Computed values

hcp Re (P63/mmc, hexagonal), P = 8 GPa by DFT-PBEsol → lattice parameter along the a axis 2.733 angstrom, lattice constant c 4.416 angstrom, density 21.65 g/cm3, average nearest-neighbor distance 2.714 angstrom, shortest Re nearest-neighbour distance 2.714 angstrom, longest Re bond length in the first coordination shell 2.733 angstrom; vs measured: Re (P63/mmc) at ambient pressure: a = 2.76, c = 4.458 Å (powder X-ray diffraction), density 21.02 g/cm³ (at STP)
2H-SnS2 (P-3m1, trigonal), +1.6% (0001) biaxial strain, out-of-plane dimension fixed by GW (G0W0@PBE) → computed band gap Eg 1.85 eV; vs measured: SnS2 (P-3m1): band gap 2.28 eV (single crystal, p-type, halogen-free vapor transport, 5% excess sulfur)
bcc W, under biaxial strain of +2% in the (111) plane by DFT-PBE → ρλ figure of merit for basal-plane transport 8.485 10⁻¹⁶ Ω m², c-axis resistivity–mean free path product 8.255 10⁻¹⁶ Ω m²
Mg2SiO4 (Fd-3m), +2.4% uniaxial strain along [001], other dimensions held by WC → conduction-band effective mass 0.37 m₀
NaYSe2 (R-3m, rhombohedral) by DFT-PBEsol (remark: without LO-TO splitting) → highest optical phonon frequency at Γ 218 cm^-1
Au (I4/mmm, tetragonal) by DFT-r2SCAN → electron-phonon resistivity at 300 K 2.9 micro-ohm cm; vs measured: Au (Fm-3m): resistivity 2.35 μΩ cm (DC)
ordered Ge0.25Si0.75 (P3m1, trigonal) by PET-OMat-S (machine-learned potential) → cell volume per atom 21.1 Å³/atom
wurtzite ZnTe (P63mc) by r2SCAN+D3(BJ) → computed min. direct gap 1.987 eV; vs measured: ZnTe (P63mc): band gap 2.3 eV (nanostructure, micro-photoluminescence of single nanowires at room temperature)
AlRu (P63/mmc) by DFT-r2SCAN → DOS near EF (about ±0.2 eV) 0.470 states/eV per atom, average Fermi velocity 6.621 10⁵ m/s, Hill shear modulus 110.3 GPa, isotropic Young's modulus in the Voigt–Reuss–Hill (VRH) scheme 281.2 GPa, C11 328.2 GPa, C12 113.0 GPa; vs measured: AlRu (Pm-3m): shear modulus 106 GPa (polycrystal, experimental column of Table 8), Young's modulus 271 GPa (polycrystal, experimental column of Table 8)
MgGeN2 (P3m1, trigonal) by WC (remark: doubtful: the gap is so narrow that the bands may be crossed or inverted) → computed band gap Eg 0.12 eV; vs measured: MgGeN2 (Pna21): band gap 4.28 eV (film, optical transmittance)
hexagonal close-packed Zn by DFT-PBE → DOS near EF (about ±0.2 eV) 0.200 states/eV per atom, direction-averaged Drude plasma frequency 9.119 eV, in-plane Drude plasma frequency 8.400 eV, unscreened plasma frequency along c 10.41 eV, directionally averaged resistivity–mean free path product 9.441 10⁻¹⁶ Ω m², ρλ figure of merit for basal-plane transport 10.65 10⁻¹⁶ Ω m²; vs measured: plasma energy 10.01 eV, plasma energy 10 eV
MoSiC2 (P-4m2) by SevenNet-0 (machine-learned potential) → formation energy from the elements 0.20 eV atom⁻¹
rhombohedral GeTe, P = 0.5 GPa by DFT-r2SCAN → lattice parameter along the a axis 4.177 angstrom, lattice constant c 10.91 angstrom, density 6.052 g/cm3, average nearest-neighbor distance 2.811 angstrom, shortest Te nearest-neighbour distance 2.811 angstrom, longest Te bond length in the first coordination shell 3.258 angstrom; vs measured: GeTe (R3m) at ambient pressure: a = 4.16, c = 10.677 Å (powder XRD), density 6.14 g/cm³
cubic BAs (F-43m), +3.6% uniaxial strain along [111], other dimensions held by PBE+D3 (remark: without LO-TO splitting) → highest optical phonon frequency at Γ 681 cm^-1; vs measured: unstrained BAs (zinc blende, F-43m): highest zone-centre phonon 697.7 cm⁻¹ (single crystal, Raman spectroscopy)
TiTaSi2 (R-3m, rhombohedral) by DFT-r2SCAN → bulk modulus K 139 GPa
ordered ZnS0.5Te0.5 (R3m, rhombohedral) by PBE+D3(BJ) → cell volume per atom 23.5 Å³/atom